Q: What does PBEsol give for HfTi2NbN4 (C2/m)?
A: The mean density of states in a window of roughly ±0.4 eV centred on EF is 0.389 states/eV per atom.

Q: What does PBEsol give for E-phase TiNiSi?
A: The unit-cell parameter a is 6.092 Å, the cell parameter along the b axis is 3.627 Å and the length of lattice vector c is 6.952 Å.
In experiments on it, a = 6.148, b = 3.67, c = 7.017 Å (diffraction, on the paper's own axes).

Task: estimate the PBEsol result for a neutral hafnium vacancy in Hf3 In1 N4 (Pm3̄m, #221) (64-atom cell, from the pure elements).
Answer: defect formation energy 1.79 eV

Task: estimate the rVV10 result for As1 Ga2 I1 (Cm, #8).
Answer: atomic volume 29.7 A^3/atom

Q: What does rev-vdW-DF2 give for Al1 B1 N2 (Cm, #8)?
A: The unit-cell parameter a is 5.662 Å, the cell parameter along the b axis is 2.721 Å and the length of lattice vector c is 4.843 Å.

Task: estimate the r2SCAN result for the (110) surface plane of CsCl-type SiRu (Pm3̄m, #221) (6.2 Å film).
Answer: work function 4.88 eV

Q: What does PBEsol give for the (110) surface of Co (Fm-3m) (7.4 Å film)?
A: The work function is 4.47 eV.
When Co (fcc, Fm-3m) is measured, the work function is 5 eV.

Task: estimate the PBEsol result for the (100) surface of TiNbP2 (Imm2) (8.3 Å film) (remark: doubtful: it includes the strain energy of another functional's geometry).
Answer: surface energy per unit area 2.67 J/m²

Task: estimate the PBE result for aluminum at the germanium position in B20 cobalt monogermanide (1 in 16).
Answer: unit-cell parameter a 4.630 Å, average of the 13 shortest interatomic distances from the doping site 2.657 Å and volume change per atom -0.363 %

Task: estimate the PET-OMat-S (machine-learned potential) result for Al1 Ga1 Sb2 (P4̄m2, #115).
Answer: VRH shear modulus G 29.60 GPa, Young's modulus E in the Hill approximation 73.70 GPa, mixing enthalpy with respect to F4̄3m GaSb and F4̄3m AlSb 1.881 meV atom⁻¹, Poisson's ratio from the Hill-averaged bulk and shear moduli 0.245, longitudinal wave velocity of the polycrystalline aggregate 4.324 km/s and shear sound speed (polycrystalline) 2.514 km/s

Task: estimate the PBE result for WC-type molybdenum phosphide.
Answer: unit-cell parameter a 3.239 Å, length of lattice vector c 3.194 Å, ρ 7.262 g/cm3, average nearest-neighbor distance 2.459 Å and smallest interatomic separation 2.459 Å
When MoP (P-6m2) is measured, a = 3.23, c = 3.207 Å (WC type, hexagonal) and the density is 7.34 g/cm³.

Task: estimate the HSE06@PBE result for a (112̄0) slab of YAlO₃ (yttrium orthoaluminate) (about 8 Å thick (on the ordered crystal's own axes), with Se for the outermost O).
Answer: calculated bandgap 3.79 eV